DFT results

rVV10 run on molybdenum disulfide (MoS2) in R-3m finished: volume = 18.4 Å³/atom; vs experimental value: MoS2 (R3m): volume = 17.61 Å³/atom (diffraction)
DFT (PBEsol) run on Mn6CrTi5 in Immm finished: volume = 12.3 Å³/atom
hybrid DFT (HSE06) run on AlAuNb in P63/mmc finished: volume = 16.6 Å³/atom
r2SCAN+rVV10 run on NbSn2S2Se4 in C2/m finished: volume = 24.4 Å³/atom
MACE-MPA-0 (machine-learned potential) run on Al3MnNi2Y3 in P-62m finished: volume = 19.0 Å³/atom
OFR2 run on Mn2CrMgB4 in Pmmm finished: volume = 8.9 Å³/atom
OFR2 run on Y4ScP5 in I4/m finished: volume = 21.6 Å³/atom
BEEF-vdW run on CuCr5 in P4/mmm finished: volume = 11.8 Å³/atom